Simulation summary

G0W0 from r²SCAN gives NaPbZrVO6 (space group R3m) (start: r²SCAN) a smallest vertical quasi-particle gap at the G₀W₀ level with an r²SCAN reference of 3.34 eV and a difference between the direct and fundamental band gaps (G0W0 from r2SCAN) of 0.00 eV. G0W0 from r²SCAN gives orthorhombic MoNb2O8 (space group #35) (start: r²SCAN) a smallest vertical quasi-particle gap at the G₀W₀ level with an r²SCAN reference of 3.12 eV and a difference between the direct and fundamental band gaps (G0W0 from r2SCAN) of 0.09 eV. G0W0 from r²SCAN predicts that rhombohedral Tl2O (space group #166) (start: r²SCAN) has a smallest vertical quasi-particle gap at the G₀W₀ level with an r²SCAN reference of 1.19 eV and a difference between the direct and fundamental band gaps (G0W0 from r2SCAN) of 0.00 eV. G0W0 from r²SCAN predicts that ScZr2Ir2AgSnSb2 (space group Imm2) (start: r²SCAN) has a smallest vertical quasi-particle gap at the G₀W₀ level with an r²SCAN reference of 1.35 eV and a difference between the direct and fundamental band gaps (G0W0 from r2SCAN) of 0.21 eV. G0W0 from r²SCAN gives hexagonal WO2 (space group #194) (start: r²SCAN) a smallest vertical quasi-particle gap at the G₀W₀ level with an r²SCAN reference of 2.45 eV and a difference between the direct and fundamental band gaps (G0W0 from r2SCAN) of 0.66 eV. G0W0 from r²SCAN predicts that CdI2-type HfS2 (start: r²SCAN) has a smallest vertical quasi-particle gap at the G₀W₀ level with an r²SCAN reference of 2.90 eV and a difference between the direct and fundamental band gaps (G0W0 from r2SCAN) of 1.00 eV. G0W0 from r²SCAN gives tetragonal In3AuPt2Ti3Li2 (space group #119) (start: r²SCAN) a smallest vertical quasi-particle gap at the G₀W₀ level with an r²SCAN reference of 0.95 eV and a difference between the direct and fundamental band gaps (G0W0 from r2SCAN) of 0.11 eV. G0W0 from r²SCAN predicts that orthorhombic InRbBr2 (space group #62) (start: r²SCAN) has a smallest vertical quasi-particle gap at the G₀W₀ level with an r²SCAN reference of 1.97 eV and a difference between the direct and fundamental band gaps (G0W0 from r2SCAN) of 0.00 eV. G0W0 from r²SCAN predicts that cubic BN (space group #223) has a smallest vertical quasi-particle gap at the G₀W₀ level with an r²SCAN reference of 4.27 eV and a difference between the direct and fundamental band gaps (G0W0 from r2SCAN) of 0.00 eV. Experimentally, BN (hexagonal (layered), P63/mmc) has a smallest direct gap of 6.42 eV (film, 300 K, photocurrent excitation spectroscopy). G0W0 from r²SCAN gives orthorhombic Sc2PbO4 (space group #62) (start: r²SCAN) a smallest vertical quasi-particle gap at the G₀W₀ level with an r²SCAN reference of 4.47 eV and a difference between the direct and fundamental band gaps (G0W0 from r2SCAN) of 0.46 eV. G0W0 from r²SCAN gives triclinic Al5Mg6CsTe14 (space group #1) a smallest vertical quasi-particle gap at the G₀W₀ level with an r²SCAN reference of 3.66 eV and a difference between the direct and fundamental band gaps (G0W0 from r2SCAN) of 0.04 eV. G0W0 from r²SCAN predicts that orthorhombic NaGa3N6 (space group #31) has a smallest vertical quasi-particle gap at the G₀W₀ level with an r²SCAN reference of 3.78 eV and a difference between the direct and fundamental band gaps (G0W0 from r2SCAN) of 0.00 eV. G0W0 from r²SCAN predicts that CdInGaSnP4 (space group I-4) (start: r²SCAN) has a smallest vertical quasi-particle gap at the G₀W₀ level with an r²SCAN reference of 1.51 eV and a difference between the direct and fundamental band gaps (G0W0 from r2SCAN) of 0.00 eV. G0W0 from r²SCAN gives alpha-AgMgSb (start: r²SCAN) a smallest vertical quasi-particle gap at the G₀W₀ level with an r²SCAN reference of 0.75 eV and a difference between the direct and fundamental band gaps (G0W0 from r2SCAN) of 0.43 eV. G0W0 from r²SCAN gives MgGa2O4 (space group P4122) a smallest vertical quasi-particle gap at the G₀W₀ level with an r²SCAN reference of 5.83 eV and a difference between the direct and fundamental band gaps (G0W0 from r2SCAN) of 0.17 eV. G0W0 from r²SCAN predicts that orthorhombic ZrO2 (space group #29) (start: r²SCAN) has a smallest vertical quasi-particle gap at the G₀W₀ level with an r²SCAN reference of 5.97 eV and a difference between the direct and fundamental band gaps (G0W0 from r2SCAN) of 0.15 eV. Experimentally, ZrO2 (monoclinic, P21/c) has a smallest direct gap of 5.3 eV (electron energy loss spectroscopy).